First-principles data

AMSET (on r2SCAN's bands) predicts that irarsite (IrAsS) in P213 has a mobility of electrons in the cell of 190.2 cm²/(V s) and a mobility of holes in the cell of 173.4 cm²/(V s). hybrid DFT (HSE06) gives bismuthinite (bismuth sulphide) a theoretical band gap of 2.0 eV. As measured, it has a band gap of 1.3 eV (orthorhombic). r2SCAN+U predicts that SrNi4O8 in R-3m has a largest atomic moment of 1.68 μB, a magnetisation of 0.00 T and a lead of parallel spins over the best other order of -3 meV per magnetic atom. DFT (r2SCAN) gives Al2Ca5 in No. 72 a bulk modulus of 29 GPa. DFT (r2SCAN) gives the (01-12) surface of W7Mo in R-3m a surface energy of 3.5 J/m². DFT (r2SCAN) predicts that the (10-1) V5TaC3 surface in No. 12 has a work function of 3.5 eV. DFT (r2SCAN) gives the (001) GaFe6 surface in No. 12 a surface energy of 2.2 J/m². QSGW gives palladium(II) diphosphate (Pd2P2O7) in No. 15 a theoretical band gap of 5.0 eV. DFT (r2SCAN) predicts that tetrasulphur dinitride (S4N2) in No. 102 has a volume of 21 Å³ per atom. PET-MAD, by classical dynamics at 300 K predicts that ordered ZnSe0.2S0.8 in No. 119 (temperature: 1200) has a linear thermal expansion at 300 K in dynamics under a universal potential of 9.2 10⁻⁶/K. DFT (r2SCAN) gives AlSiCN in No. 156 a volume of 10 Å³ per atom. r2SCAN+rVV10 predicts that PbSiTe3 in No. 162 has a mass that the first step takes up as O2 of 5.2 %. r2SCAN+DMFT at 600 K with a fixed double counting, paramagnetic gives GaCo4Y4 in No. 12 a paramagnet's gap by DMFT of 0.0 eV, a mass enhancement by DMFT of 1.39, an electronic heat capacity coefficient γ by DMFT, per formula unit of 34.2 mJ/(mol K²), a largest instantaneous local moment along one axis by DMFT of 1.44 μB and a paramagnet's largest lasting local moment along one axis by DMFT of 0.35 μB. DFT (r2SCAN) gives CuAsTe in No. 60 a net magnetic moment of 0.0 μB per atom. DFT (r2SCAN) predicts that RhCaBa2 in No. 71 has a volume of 43 Å³ per atom. r2SCAN+rVV10 predicts that ordered Mg0.5Hg0.5Te in No. 122 has a shear modulus of 13 GPa and a Young's modulus of 35 GPa. DFT (r2SCAN) predicts that the (10-10) wurtzite beryllium monoxide surface has an ionization potential of 7.3 eV. DFT (r2SCAN) gives Ti8GaN4 in No. 87 a shear modulus of 74 GPa and a Young's modulus of 196 GPa. DFT (r2SCAN) predicts that the (01-12) surface of LiUO3 in R3c (remark: may be polar) has a surface energy of 1.0 J/m². r2SCAN, for one domain at 0 K gives Na2MnSn3O8 in R3m a size of the longitudinal piezoelectric coefficient d along c of 6.8 pC/N. DFT (r2SCAN) gives half-Heusler SnCoNb a volume of 17 Å³ per atom. In experiments on SnCoNb (F-43m), the volume is 17.53 Å³/atom (diffraction). DFT (r2SCAN) gives Ir2ScO6 in No. 162 a formation energy of -1.6 eV per atom. PBEsol+DMFT at 600 K, paramagnetic gives pyrochlore gadolinium ruthenate a largest instantaneous local moment along one axis by DMFT of 2.06 μB, a paramagnet's largest lasting local moment along one axis by DMFT of 1.64 μB and a paramagnet's gap by DMFT of 0.0 eV. the RPA on the volume (on r2SCAN's orbitals) predicts that Cs2SiO4H2 in No. 2 has a volume by the RPA of 16.63 Å³ per atom. hybrid DFT (HSE06) predicts that BiIrZr in No. 216 has a theoretical band gap of 0.9 eV. DFT (r2SCAN) predicts that trisodium orthovanadate (Na3VO4) in No. 31 has a bulk modulus of 50 GPa. diffusion Monte Carlo on cohesion (with LDA's fixed nodes, against r2SCAN+rVV10) gives sodium metathioborate (NaBS2) in No. 167 a correction by diffusion Monte Carlo to the cohesive energy of -0.16 eV per atom. AFQMC on cohesion (against r2SCAN+rVV10) predicts that Sn2O3 in R-3 has a correction by AFQMC to the cohesive energy of -0.10 eV per atom. hybrid DFT (HSE06) gives RhZnF6 in No. 148 a theoretical least direct gap of 2.24 eV. DFT (r2SCAN) predicts that Cu2CsSb2 in No. 12 (spin-unpolarized) has a bulk modulus of 31 GPa. DFT (r2SCAN) predicts that Zn4Pt2Y in No. 136 has a bulk modulus of 122 GPa. r2SCAN+U gives GaNiO3 in No. 2 a largest atomic moment of 1.03 μB, a magnetisation of 0.00 T and a lead of parallel spins over the best other order of -3 meV per magnetic atom.